At the TPSSh level, SrLa2ZrO6 [R3] shows a calculated widest band gap in the vicinity of the Fermi level of 5.263 eV and a calculated energy gap between occupied and unoccupied states of 5.263 eV.
According to HSE06 hybrid DFT, a Se-on-S substitution in a sheet of Bi1 In1 S1 (site fraction 1/12) has a calculated widest band gap in the vicinity of the Fermi level of 1.943 eV and a calculated energy gap between occupied and unoccupied states of 1.943 eV.
Measurements on undoped CuGaO2 (R-3m) find a band gap of 2.55 eV (powder, optical absorption). At the r2SCAN+rVV10 level, a Mn-on-Cu substitution in 3R-CuGaO$_2$ (25% Mn-doped) shows a calculated widest band gap in the vicinity of the Fermi level of 0.329 eV and a calculated energy gap between occupied and unoccupied states of 0.000 eV.
Experimentally, undoped Ge1 S2 (phase not stated) has a band gap of 3.4 eV. According to HSE06 hybrid DFT, a Bi-on-S substitution (site 2 of 3) in Ge1 S2 [#43] (site fraction 1/24) (remark: doubtful) has a calculated widest band gap in the vicinity of the Fermi level of 1.409 eV.
According to r2SCAN meta-GGA, a neutral S vacancy (site 4 of 4) in Cd5HgS4Se2 [P3m1] (36-atom cell) has a calculated widest band gap in the vicinity of the Fermi level of 0.936 eV and a calculated energy gap between occupied and unoccupied states of 0.936 eV.
At the HSE06 hybrid DFT level, an As-on-S substitution in Rb3 S2 Se2 Ta1 [#42] (12.5% As-doped) shows a calculated widest band gap in the vicinity of the Fermi level of 1.456 eV, a calculated energy gap between occupied and unoccupied states of 0.924 eV, a net spin magnetization integrated over the cell of 1 μB and a highest spin magnetic moment among all atomic sites of 0.384 μB.
According to DD-RSH-CAM, a neutral Si-on-Hg antisite defect in Hg1 Se4 Si1 Tl2 [#121] (supercell of 32 atoms) has a calculated widest band gap in the vicinity of the Fermi level of 0.947 eV and a calculated energy gap between occupied and unoccupied states of 0.947 eV.
According to GGA-PBEsol, Bi1 Rh1 S1 [#198] has a calculated widest band gap in the vicinity of the Fermi level of 0.396 eV and a calculated energy gap between occupied and unoccupied states of 0.396 eV.
According to HSE06 hybrid DFT, Mg2Pb3S3Se2 [C2/m] has a calculated widest band gap in the vicinity of the Fermi level of 1.019 eV and a calculated energy gap between occupied and unoccupied states of 1.019 eV.
At the EV93 level, Au1 O8 Rb1 S2 [#2] (remark: doubtful) shows a calculated widest band gap in the vicinity of the Fermi level of 3.026 eV.
According to r2SCAN+rVV10, a Mn-on-Zn substitution in ordered Cd$_{0.75}$Zn$_{0.25}$S$_{0.75}$Te$_{0.25}$ [#8] (site fraction 1/4) has a calculated widest band gap in the vicinity of the Fermi level of 0.714 eV and a calculated energy gap between occupied and unoccupied states of 0.714 eV.
At the HSE06 hybrid DFT level, P substituting for O (next to 1 Ca, 1 O and 2 Zr) in CaZr2TeO8 [Cmmm] (6.25% P) shows a calculated widest band gap in the vicinity of the Fermi level of 1.456 eV, a calculated energy gap between occupied and unoccupied states of 1.456 eV, a net spin magnetization integrated over the cell of 1 μB and a highest spin magnetic moment among all atomic sites of 0.592 μB.
According to HSE06+D3(BJ), a Cl-on-S substitution in In6 S1 Se5 [#156] (site fraction 1/4) (remark: doubtful) has a calculated widest band gap in the vicinity of the Fermi level of 0.898 eV.
At the HSE03 level, a P-on-O substitution (2-fold site) in hexagonal KLiSO$_4$ (site fraction 1/24) (remark: doubtful: the run may have ended in a false, metastable or unconverged electronic or spin state) shows a calculated widest band gap in the vicinity of the Fermi level of 3.832 eV and a calculated energy gap between occupied and unoccupied states of 0.000 eV.
Experimentally, Ag1 Al1 Se2 (chalcopyrite, I-42d) has a band gap of 2.55 eV. According to DD-r2SCANH, Ag1 Al1 Se2 [#115] has a calculated widest band gap in the vicinity of the Fermi level of 2.266 eV and a calculated energy gap between occupied and unoccupied states of 2.266 eV.
At the HSE06 hybrid DFT level, a neutral S-on-Te antisite defect (site 1 of 4) in Pb5 S2 Sn1 Te4 [#6] (supercell of 24 atoms) shows a calculated widest band gap in the vicinity of the Fermi level of 0.840 eV and a calculated energy gap between occupied and unoccupied states of 0.840 eV.
According to r2SCAN+D3(BJ)-ATM, CdIn2O4 [I41/amd] has a calculated widest band gap in the vicinity of the Fermi level of 1.605 eV and a calculated energy gap between occupied and unoccupied states of 1.605 eV.
At the r2SCAN+D4 level, an As-on-O substitution (site 4 of 4) in Ga4 O7 Sr1 [#15] (site fraction 1/14) shows a calculated widest band gap in the vicinity of the Fermi level of 0.817 eV and a calculated energy gap between occupied and unoccupied states of 0.817 eV.
According to GGA-PBEsol, a Si-on-Ga substitution (site 1 of 2) in ordered In$_{0.125}$Ga$_{0.625}$Al$_{0.25}$N [#111] (site fraction 1/10) has a calculated widest band gap in the vicinity of the Fermi level of 1.847 eV and a calculated energy gap between occupied and unoccupied states of 0.000 eV.
Experiment gives Cu1 La2 S5 Sb1 (Ima2) a band gap of 2.06 eV. According to PBEsol+D3(BJ), Cu1 La2 S5 Sb1 [#46] has a calculated widest band gap in the vicinity of the Fermi level of 1.464 eV and a calculated energy gap between occupied and unoccupied states of 1.464 eV.
As measured, GeO2 (rutile, P42/mnm) has an optical gap of 5.35 eV (direct-allowed transition). According to TPSSh, α-PbO2-type GeO$_2$ [#60] has a calculated widest band gap in the vicinity of the Fermi level of 3.399 eV and a calculated energy gap between occupied and unoccupied states of 3.399 eV.
In experiments on In2O3 (Ia-3), the band gap is 2.7 eV (cubic bixbyite, single crystal, photoemission). At the PBEsol0 level, bixbyite In2O3 [Ia-3] shows a calculated widest band gap in the vicinity of the Fermi level of 3.392 eV and a calculated energy gap between occupied and unoccupied states of 3.392 eV.
At the HISS level, a Cd-on-Hg substitution (site 2 of 3) in ordered Mg$_{0.25}$Hg$_{0.75}$Te [#160] (16.7% Cd-doped) shows a calculated widest band gap in the vicinity of the Fermi level of 0.870 eV and a calculated energy gap between occupied and unoccupied states of 0.870 eV.
At the HISS level, a N-on-O substitution (site 4 of 5) in ordered Y$_2$Hf$_{0.5}$Zr$_{0.5}$O$_5$ [#2] (site fraction 1/20) (remark: doubtful) shows a calculated widest band gap in the vicinity of the Fermi level of 3.697 eV.
According to HSE06 hybrid DFT, Co substituting for Pt (6-fold site) in RbPt2S3 [R-3m] (1 in 8) has a calculated widest band gap in the vicinity of the Fermi level of 1.791 eV and a calculated energy gap between occupied and unoccupied states of 0.000 eV.
According to GGA-PBEsol, Ag substituting for Mg in MgHgSe2 [I-42d] (1 in 10) has a calculated widest band gap in the vicinity of the Fermi level of 0.506 eV and a calculated energy gap between occupied and unoccupied states of 0.000 eV.
According to r2SCAN meta-GGA, Al1 As3 Ga2 [#20] has a calculated widest band gap in the vicinity of the Fermi level of 1.464 eV and a calculated energy gap between occupied and unoccupied states of 1.464 eV.
At the r2SCAN meta-GGA level, ordered Si$_{0.5}$Ge$_{0.375}$Sn$_{0.125}$ [#35] shows a calculated widest band gap in the vicinity of the Fermi level of 0.305 eV and a calculated energy gap between occupied and unoccupied states of 0.305 eV.
According to r2SCAN+D3(BJ), an In-on-Au substitution in ordered K$_{1.5}$Na$_{0.5}$AuBi [#6] (site fraction 1/8) (remark: doubtful) has a calculated widest band gap in the vicinity of the Fermi level of 0.236 eV.
According to GGA-PBEsol, Al1 C2 K1 O6 [#148] has a calculated widest band gap in the vicinity of the Fermi level of 4.711 eV and a calculated energy gap between occupied and unoccupied states of 4.711 eV.
At the WC level, a neutral vacancy on the Sc sublattice in Al1 In1 N4 Sc1 Y1 [#10] (supercell of 32 atoms) (remark: doubtful: the moment doesn't fit the electron count, so bands are partly filled on this k-mesh) shows a calculated widest band gap in the vicinity of the Fermi level of 1.192 eV and a calculated energy gap between occupied and unoccupied states of 0.000 eV.
At the HSE06 hybrid DFT level, an Al-on-C substitution in C1 N2 Rb2 [#12] (site fraction 1/7) shows a calculated widest band gap in the vicinity of the Fermi level of 1.797 eV, a calculated energy gap between occupied and unoccupied states of 1.185 eV, a net spin magnetization integrated over the cell of 1 μB and a highest spin magnetic moment among all atomic sites of 0.414 μB.